Within vdW-DF-C09, Ir is found to have an electronic DOS in a window of about ±0.2 eV centered on the Fermi energy of 0.928 states/eV per atom, a Fermi-surface average of vF of 7.860 10⁵ m/s, a direction-averaged Drude plasma frequency of 10.74 eV and a bulk resistivity × MFP, directional mean of 3.660 10⁻¹⁶ Ω m². Experiment gives Ir (Fm-3m) a product of resistivity and mean free path of 3.8 10⁻¹⁶ Ω m² (film, 295 K, by Fuchs' model, Fuchs-Sondheimer fit of resistivity against thickness).